Calculated properties

CHGNet 0.3.0 (machine-learned potential) predicts that CdCu4MgO6 in Cm, No. 8 has a volume of 12.5 Å³/atom.

SevenNet-0 (machine-learned potential) predicts that GeNbSi3Ti in C2, No. 5 (+1% uniaxial strain along [100]) has a volume of 15.1 Å³/atom.

Experimentally, ZrZn2 (Fd-3m) has a volume of 16.86 Å³/atom (diffraction). r²SCAN predicts that C15 ZrZn2 in Fd-3m has a volume of 16.5 Å³/atom.

rev-vdW-DF2 predicts that SbScSeTe2 in R3m, No. 160 has a volume of 28.7 Å³/atom.

PET-MAD-S 1.6 (machine-learned potential) predicts that AsNbPTa in Imm2, No. 44 (-0.8% biaxial strain in the (100) plane) has a volume of 16.5 Å³/atom.

PBE+D3(BJ) gives Mo2NbS8Ti in P3m1, No. 156 a volume of 17.8 Å³/atom.

In the lab, MoN (P63mc) shows a volume of 10.01 Å³/atom (diffraction). GGA-PBEsol gives NaCl-type MoN a volume of 9.9 Å³/atom.

RPBE predicts that CoAl in P213 has a volume of 12.4 Å³/atom.

optB86b-vdW predicts that RhRu3 in Pm-3m, No. 221 has a volume of 13.6 Å³/atom.

rev-vdW-DF2 predicts that CuFeOTe in P4/nmm (-1.2% biaxial strain in the (001) plane) has a volume of 17.6 Å³/atom.

PET-OMAD-S+D3(BJ) (machine-learned potential) predicts that K2O6BrCl in R3m (+1.2% uniaxial strain along [1-100]) has a volume of 15.7 Å³/atom.

PET-MAD-S 1.6 (machine-learned potential) gives CdMgSe2 in R3m, No. 160 a volume of 27.5 Å³/atom.

PBE+D3(BJ) gives Ga2In2SSe3 in P3m1, No. 156 (+2% biaxial strain in the (0001) plane) a volume of 26.6 Å³/atom.

PET-OMAD-S (machine-learned potential) gives AgCu in P3m1 (-2.25% biaxial strain in the (11-20) plane) a volume of 14.0 Å³/atom.

GGA-PBEsol gives HfN2Ti3 in Amm2, No. 38 (+1% biaxial strain in the (010) plane) a volume of 13.0 Å³/atom.

In the lab, CSi (P63mc) shows a volume of 10.36 Å³/atom (6-layer polytype, diffraction). MACE-MPA-0 (machine-learned potential) gives 6H-CSi in P63mc, No. 186 (started as P63mc) a volume of 10.6 Å³/atom.